First-principles data

PET-OMAD-S (machine-learned potential) run on Sc₆CdB₂Sb (P4/mmm, No. 123), uniaxially strained by +1.2% along [001] finished: V/N = 19.7 Å^3/atom
PBEsol run on rutile-type silicon dioxide, uniaxially strained by +4.5% along [110] finished: static dielectric constant = 15.1; vs measured: unstrained SiO2 (amorphous, fused quartz): static permittivity 3.78 (at 1 kHz)
PBE run on γ-titanium monoaluminide, at 6 gigapascals finished: lowest q = 0 optical phonon frequency ν_opt (minus sign if imaginary) = 281.9 cm⁻¹
LDA run on 3R-silver indium oxide finished: V/N = 14.4 Å^3/atom; vs measured: volume 14.63 Å³/atom (diffraction)
optB88-vdW run on CsTlNb₂O₇ (P4/mmm, No. 123), at 2 gigapascals finished: electronic density of states near the Fermi level (within about 0.4 eV) = 0.270 states/eV per atom
PBE run on Ge₃Si₃N₈ (Pm, No. 6), -3% isotropic strain within the (001) plane finished: lattice parameter a = 7.668 Å, lattice constant b = 2.935 Å, length of lattice vector c = 7.986 Å, density = 4.342 g/cc, average nearest-neighbor distance ⟨d_NN⟩ = 1.760 Å, minimum distance from Si to its nearest neighbors = 1.730 Å
PBE run on hexagonal MnNiGe (P6₃/mmc, No. 194), -1% isotropic strain within the (0001) plane finished: V/N = 12.5 Å^3/atom
LDA run on vanadium(IV) oxide(B) (C2/m, No. 12) finished: magnetic moment = 0.33 μB per atom